## Ti₂MoGe₂Si₄ (001) surface (C222, No. 21), slab thickness = 13.1 Å
PET-OMat-S (machine-learned potential) results
surface formation energy: 1.74 J/m2

## BiO₂ (C2/c, No. 15)
SevenNet-0 (machine-learned potential) results
average volume per atom: 15.0 Å³/atom
expt.: volume = 13.98 Å³/atom (diffraction)